DFT results

BaInBi intermetallic in I4$_{1}$md by DFT (PBEsol) => mean atomic volume 37.0 Å³/atom
InF3 in R-3c by rSCAN => average electron effective mass 0.50 m₀
AlBN$_{2}$ in P3m1 by AM05 => calculated lowest direct band-gap energy E$_{dir}$ 5.160 eV
MnS (manganese sulfide) in Fm-3m by DFT (PBEsol) (remark: not the ground state) => ρ$_{calc}$ 4.763 g/cm3, mean nearest-neighbour distance 2.475 Å, unit-cell parameter a 4.950 Å, ⟨d$_{NN}$⟩ (Mn site, 6-fold coordination) 2.475 Å [measured: a = 5.22 Å; MnS (α, Fm-3m): density = 4.03 g/cm³ (pycnometric or direct)]